gallium arsenide(110) surface / r²SCAN / ionization energy: 5.15 eV; vs lab value: ionisation energy 5.47 eV ((110) face)
monoclinic V3Ni10Zn(001) surface in No. 12 / RPBE (remark: on (001), C next to Ni, O to Ni and Zn) / energy of CO2's fragments side by side in RPBE: 0.34 eV
monoclinic Na4AgCl6 in No. 9 / r²SCAN+rVV10 / net magnetic moment: 0.00 μB/atom
rhombohedral LaAcCoAlO6 in No. 146, spin polarisation off / r²SCAN / formation energy: -3.07 eV/atom
monoclinic Sr6Pb12(OH)4S15Br2 in No. 8 / vdW-DF3-opt2 / volume: 24.2 Å³/atom
hexagonal Ba2LaIn4B4N4 in No. 187 / a learned potential, on slabs that it relaxed and DFT didn't / mean surface energy of the equilibrium shape, from slabs that a learned potential relaxed and DFT didn't: 0.27 J/m² / share of the equilibrium shape on its main form of face, from slabs that a learned potential relaxed and DFT didn't: 83 % / flatness of the equilibrium shape, from slabs that a learned potential relaxed and DFT didn't: 9.53 / elongation of the equilibrium shape, from slabs that a learned potential relaxed and DFT didn't: 1 / sphericity of the equilibrium shape, from slabs that a learned potential relaxed and DFT didn't: 0.46
tetragonal PtTi9O20 in No. 82 / r²SCAN / bulk modulus: 191 GPa
tetragonal Ta2FeOsAl2 in No. 123 / r²SCAN / volume: 14.9 Å³/atom
Ni2Ge in P63/mmc / r²SCAN / density: 9.14 g/cm³ / energy above competing phases: 34 meV/atom / cohesive energy: 4.61 eV/atom / states at Fermi level: 0.60 per eV per atom
rhombohedral AgNiVO4(0001) surface in No. 148, slab: large / the study of adsorption in HSE06 (starting from r²SCAN+rVV10's structures) / adsorption energy of CO by HSE06: -1.00 eV
tetragonal ordered Mg0.2Hg0.8Te in No. 119 / r²SCAN+rVV10 / bulk modulus: 42 GPa
Ba7Cu8HgSi16O48 in P1 / HSE (remark: the magnetic order is undecided) / largest atomic moment: 0.74 μB / magnetisation: 0.00 T / lead of parallel spins over the best other order: -2.2 meV per magnetic atom
pyrochlore scandium disilicate in No. 227 / HSE / theoretical band gap: 5.68 eV
Ba2Ti3TaAs4O2 in Pmmm / r²SCAN / volume: 20.4 Å³/atom
monoclinic OsSi2P4 in No. 8 / an optimally tuned hybrid with spin-orbit coupling / theoretical band gap: 0.89 eV
hexagonal Ti3MoC4 in No. 194 / r²SCAN / density: 5.91 g/cm³ / energy above competing phases: -1 meV/atom / cohesive energy: 7.08 eV/atom / states at Fermi level: 0.06 per eV per atom
Hf3TaC4 in Cmmm / r²SCAN / formation energy: -1.02 eV/atom
Rb6Al3H4F11 in Pmmm / r²SCAN / volume: 18.0 Å³/atom
tetragonal ordered Cs0.5K0.5Si in No. 142 / r²SCAN / electronic permittivity by r2SCAN: 5.98
CeMg16Si7O32 in P-43m / r²SCAN0 / density: 3.84 g/cm³ / energy above competing phases: 70 meV/atom
Y2TaO4(PO4) in I-4m2 / r²SCAN / electronic permittivity by r2SCAN: 3.38
orthorhombic Nb2Mo2O11 in No. 18 / r²SCAN / formation energy: -2.44 eV/atom
monoclinic K2Zn3O4(221) surface in No. 15 / r²SCAN / surface energy: 0.64 J/m2
monoclinic YSiBO5 in No. 14 / r²SCAN / theoretical band gap: 5.96 eV
monoclinic Sr5LaV2O7N3 in No. 4 / r²SCAN / volume: 15.2 Å³/atom
tetragonal ZnBeGe2N4(110) surface in No. 82 / r²SCAN+rVV10 (remark: from the mean of two faces 0.6 eV apart) / semilocal electron affinity: 3.44 eV / semilocal ionisation energy: 6.34 eV
tetragonal La3CuON2 in No. 123 / r²SCAN / theoretical band gap: 0.00 eV
Rb5AgP2 in P63/mmc, neutral Ag vacancy / r²SCAN+rVV10 / change of the net moment by a vacancy: 0.98 μB
cubic Ca2Th2Ge3(100) surface in No. 199 / r²SCAN / surface energy: 1.06 J/m2
monoclinic Pd2GaAlGe4Ir4Te6 in No. 4 / r²SCAN+rVV10 / net magnetic moment: 0.00 μB/atom
orthorhombic Nd3Cu4Ge4(121) surface in No. 71 / r²SCAN / surface energy: 1.19 J/m2
rhombohedral Cs3Ga13As10 in No. 148 / r²SCAN / shear modulus: 38 GPa / Young's modulus: 91 GPa